{"compound": "Sn2SSe2Te", "space_group": "P3m1, trigonal", "system": "-1% biaxial strain in the (0001) plane", "method": "PBEsol+D3(BJ)", "calculated energy gap [eV]": 0.00}
{"compound": "2H-silicon carbide", "space_group": "P63mc, hexagonal", "method": "rev-vdW-DF2", "hole effective mass m_h* harmonically averaged over directions [m₀]": 0.715, "experiment": "SiC (α, P63mc): hole mass 1 m_e (weighted average)"}
{"compound": "MnFeBr4", "system": "sheet, +4% uniaxial strain in its plane, at right angles to a shortest lattice vector", "method": "HSE06", "magnetic moment per atom [μB/atom]": 1.50}
{"compound": "cubic perovskite lead metastannate", "space_group": "Pm-3m, cubic", "method": "HSE03", "calculated energy gap [eV]": 2.90, "experiment": "PbSnO3 (Fd-3m): band gap 2.8 eV (powder, UV-vis diffuse reflectance)"}
{"compound": "CdZnSn2O6", "space_group": "R3", "system": "+1% biaxial strain in the (10-10) plane", "method": "PBEsol", "c-axis lattice parameter [Å]": 14.56, "mass density [g/cm3]": 6.880, "mean nearest-neighbor separation [Å]": 2.068, "shortest Sn–X distance (X in the first shell) [Å]": 2.042, "maximum first-shell Sn–neighbour separation r_max [Å]": 2.151, "(10-10) out-of-plane strain [%]": -0.875}
{"compound": "AgCu3O2", "space_group": "Cmce", "method": "r2SCAN", "length of lattice vector a [Å]": 5.786, "b-axis lattice constant [Å]": 6.834, "c-axis lattice parameter [Å]": 8.625, "mass density [g/cm3]": 6.437, "mean nearest-neighbor separation [Å]": 1.885, "shortest O–X distance (X in the first shell) [Å]": 1.824}
{"compound": "ErGdV2Mn2", "space_group": "C2/m, monoclinic", "method": "PBE+U", "ΔE_f [eV per atom]": 0.15}
{"compound": "CuGaCl4", "space_group": "Cmmm, orthorhombic", "system": "at 6 GPa", "method": "LDA+U", "volume per atom [Å3/atom]": 17.6, "experiment": "CuGaCl4 (P-42c) at ambient pressure: volume 24.90 Å³/atom (288 K, diffraction)"}
{"compound": "wurtzite indium arsenide", "method": "r2SCAN", "modulus of rigidity (Hill average) [GPa]": 28.39, "polycrystalline Young's modulus (Hill) [GPa]": 73.07, "c11 [GPa]": 98.59, "c12 [GPa]": 41.78, "c13 [GPa]": 29.63, "c33 [GPa]": 115.3, "experiment": "InAs (F-43m): Young's modulus 76 GPa (polycrystal); InAs (zincblende, F-43m): shear modulus 31.4 GPa (isotropic polycrystal average)"}
{"compound": "Zn4FeGaO7", "space_group": "P63/mmc", "method": "r2SCAN", "maximum atom-resolved spin moment [Bohr magnetons]": 4.170}
{"compound": "ScBi2FeO6", "space_group": "C2/m, monoclinic", "method": "PBEsol", "ΔE_f [eV per atom]": -1.71}
{"compound": "HfVO4", "space_group": "Cmmm, orthorhombic", "system": "+0.8% uniaxial strain along [100]", "method": "PBE", "volume per atom [Å3/atom]": 11.5}
{"compound": "TiTa2NbN4", "space_group": "R3m, rhombohedral", "method": "PET-MAD-S 1.6 (machine-learned potential)", "bulk modulus B [GPa]": 239}
{"compound": "In3GaSe2S2", "space_group": "P3m1", "system": "at 6 GPa", "method": "HSE06@PBE", "calculated min. direct gap [eV]": 1.585}
{"compound": "KLaSn2O6", "space_group": "Amm2, orthorhombic", "system": "at 4 GPa", "method": "PBE0", "calculated energy gap [eV]": 3.71}
{"compound": "Mg2CdZn3O6", "space_group": "P3m1, trigonal", "method": "r²SCAN+D4", "electron effective mass [m₀]": 0.29}
{"compound": "RuSbAs", "space_group": "Pmn21", "system": "-1% biaxial strain in the (010) plane", "method": "PET-OMat-S (machine-learned potential)", "strain energy per atom [meV/atom]": 3.354, "half-trace of the in-plane stress tensor (compression negative) [GPa]": -2.765}
{"compound": "FeAu2Cu", "space_group": "C2/m, monoclinic", "system": "at 3 GPa", "method": "PET-OMat-S (machine-learned potential)", "volume per atom [Å3/atom]": 15.0}
{"compound": "HfSSe", "space_group": "P-3m1", "method": "optB88-vdW", "lowest ω_opt(Γ) (< 0 if imaginary) [cm-1]": -28.91}
{"compound": "hexagonal-diamond germanium", "system": "started as lonsdaleite", "method": "GFN1-xTB (tight binding)", "volume per atom [Å3/atom]": 24.3, "experiment": "Ge (Fd-3m): volume 22.64 Å³/atom (298 K, diffraction)"}
{"compound": "Cd3B2Pb3C2", "space_group": "P-6m2, hexagonal", "system": "at 4 GPa", "method": "revPBE", "mean density of states in a window of roughly ±0.2 eV centred on E_F [states/eV per atom]": 0.373}
{"compound": "Li8ZrO6", "space_group": "R-3, rhombohedral", "method": "LDA", "calculated min. direct gap [eV]": 5.171}
{"compound": "InN (indium nitride)", "space_group": "P-6m2, hexagonal", "method": "PBEsol", "mass density [g/cm3]": 8.200, "mean nearest-neighbor separation [Å]": 2.360, "length of lattice vector a [Å]": 3.216, "c-axis lattice parameter [Å]": 2.913, "minimum pair distance r_min around In sites [Å]": 2.360, "experiment": "InN (P63mc): density 6.81 g/cm³ (298 K)"}
{"compound": "Sr3HfTi2O9", "space_group": "P-3m1", "system": "+3% biaxial strain in the (0001) plane", "method": "mBJ", "calculated min. direct gap [eV]": 3.258}